Calculated properties

[PBE] cubic SrF₂ (space group Fm-3m), constrained to the BaF₂ lattice: calculated smallest direct gap = 5.901 eV
[LDA] hexagonal BN (space group P-6m2), +3% equibiaxial strain in (0001): calculated smallest direct gap = 4.075 eV; vs measured: BN (hexagonal (layered), P63/mmc): smallest direct gap 6.42 eV (film, 300 K, photocurrent excitation spectroscopy)
[B3LYP] cubic BaF₂ (space group Fm-3m), -3% equibiaxial strain in (111): calculated smallest direct gap = 9.359 eV; vs measured: unstrained BaF2 (fluorite, Fm-3m): smallest direct gap 11.0 eV (single crystal, Γ15-Γ1 interband transition, above exciton peak, reflection spectra)
[GW (G0W0@PBE)] cubic BeTe (space group F-43m), +2.25% equibiaxial strain in (001): calculated smallest direct gap = 4.472 eV; vs measured: unstrained BeTe (F-43m): smallest direct gap 4.2 eV
[PBEsol] alpha-AlH₃: calculated smallest direct gap = 2.589 eV; vs measured: optical gap 3.72 eV (powder, UV-vis diffuse reflectance absorption edge)
[HSE06@PBE] tetragonal ordered Ga₀.₅Al₀.₅Sb (space group P-4m2): calculated smallest direct gap = 1.097 eV
[HSE06@PBE] orthorhombic SiS₂, -2.4% equibiaxial strain in (100): calculated smallest direct gap = 4.013 eV
[PBEsol] marcasite-type RuAs₂: calculated smallest direct gap = 0.800 eV
[revPBE] CuAu-ordered Ga₀.₅Al₀.₅N, -0.5% equibiaxial strain in (001): calculated smallest direct gap = 2.883 eV
[HSE06] cubic Li₂O (space group Fm-3m), P = 4 GPa: calculated smallest direct gap = 7.425 eV
[PBE0] tetragonal ScYN₂ (space group P-4m2): calculated smallest direct gap = 3.832 eV
[HSE06@PBE] trigonal Mg₂CaSb₂ (space group P-3m1): calculated smallest direct gap = 1.986 eV
[HSE06@PBE] trigonal GaSrSiH (space group P3m1), +2.4% equibiaxial strain in (0001): calculated smallest direct gap = 1.287 eV
[HSEsol] tetragonal TiPbO₃ (space group P4mm), P = 4 GPa: calculated smallest direct gap = 2.968 eV
[HSE06@PBE] lucabindiite (KAs₄O₆Cl): calculated smallest direct gap = 4.734 eV
[mBJ] antifluorite Na₂O: calculated smallest direct gap = 5.126 eV
[PBEsol] stishovite (SiO₂), +2% [100] uniaxial strain: calculated smallest direct gap = 5.399 eV; vs measured: unstrained SiO2 (P42/mnm): optical gap 8.75 eV (single crystal, 290 K, optical absorption threshold)
[HSE06@PBE] cubic LiF (space group Fm-3m), +1.5% [001] uniaxial strain: calculated smallest direct gap = 11.31 eV; vs measured: unstrained LiF (NaCl structure, Fm-3m): band gap 13.6 eV
[PBEsol] alpha-MgH₂, -0.5% [110] uniaxial strain: calculated smallest direct gap = 4.388 eV
[AM05] Nowotny–Juza ZnLiP, -0.5% [001] uniaxial strain: calculated smallest direct gap = 1.682 eV
[PBE0] rock-salt BaS (space group Fm-3m): calculated smallest direct gap = 4.142 eV; vs measured: smallest direct gap 3.94 eV (NaCl type, single crystal, 2 K, direct gap at X point)
[HSE06@PBE] HfSiC2 (space group P3m1), -0.8% biaxial strain in the (0001) plane: calculated smallest direct gap = 1.917 eV
[HSE06@PBE] c-BP, +1.5% strain along [111], no Poisson relaxation: calculated smallest direct gap = 4.072 eV; vs measured: BP (F-43m): smallest direct gap 4.25 eV (film, photo- and electroreflectance)
[HSE06@PBE] tetragonal GaYN₂ (space group P-4m2), -0.75% equibiaxial strain in (110): calculated smallest direct gap = 2.966 eV
[GW (G0W0@PBE)] zinc-blende GaAs (space group F-43m), at 2 GPa: calculated smallest direct gap = 1.226 eV; vs measured: GaAs (zincblende, F-43m) at ambient pressure: band gap 1.43 eV
[HSE06@PBE] rhombohedral BeK₄Sb₂ (space group R-3m): calculated smallest direct gap = 1.683 eV
[LDA] tetragonal Bi₂LuO₄Br (space group P4/mmm): calculated smallest direct gap = 1.527 eV
[PBEsol] m-ZrO₂, P = 12 GPa: calculated smallest direct gap = 4.178 eV; vs measured: ZrO2 (monoclinic, P21/c) at ambient pressure: smallest direct gap 5.3 eV (electron energy loss spectroscopy)
[PBEsol] tetragonal ordered In₀.₅Al₀.₅P (space group P-4m2): calculated smallest direct gap = 1.648 eV; vs measured: In0.5Al0.5P (zincblende random alloy, F-43m): smallest direct gap 2.6 eV (film, low-temperature optical absorption)
[revTPSS] trigonal ordered AlP₀.₅As₀.₅ (space group P3m1): calculated smallest direct gap = 2.151 eV
[LDA] ScInN2 (space group R3m), +1.6% biaxial strain in the (0001) plane, other dimensions held: calculated smallest direct gap = 1.360 eV
[PBE] cubic TaKO₃ (space group Pm-3m), +1% equibiaxial strain in (001): calculated smallest direct gap = 2.807 eV; vs measured: unstrained TaKO3 (Pm-3m): smallest direct gap 4.15 eV (295 K, spectroscopic ellipsometry)